Simulation summary

Formula	Symmetry	Case	expt.	Functional	Remark	Result
InGaS3	R3c	-3% biaxial strain in the (0001) plane	unstrained InGaS3 (P61): band gap = 2.73 eV (imaging spectroscopic ellipsometry)	PBEsol+D3(BJ)	-	calculated band gap Eg 0.32 eV
orthorhombic ZrTiO2S2	Cmmm	-	-	hybrid DFT (HSE06)	doubtful: the step to a band edge, which was taken from another method's bands, may not hold here	calculated band gap Eg 0.00 eV
rhombohedral PbHgSSe	R3m	-	-	DFT (PBEsol)	-	calculated Eg^dir 0.760 eV
rock-salt InP	Fm-3m	-	InP (F-43m): volume = 25.03 Å³/atom (diffraction)	CHGNet 0.3.0 (machine-learned potential)	-	atomic volume 21.2 Å^3/atom